Compound	Symmetry	System	Functional	Computed band gap [eV]	experimental value
Zn2Hg2CdS5	R3m	-	DFT-PBEsol	0.27	-
wurtzite InP	-	+2.25% shear strain between [0001] and [1-100]	RS-DDH	1.18	InP (P63mc): band gap = 1.42 eV (nanostructure, 300 K, photoluminescence)
Al4Pt2WTi	Pmm2	-	rMS-RPBEl	0.00	-
Pd8Hf	I4/mmm	+3% uniaxial strain along [001]	hybrid DFT (HSE06)	0.00	-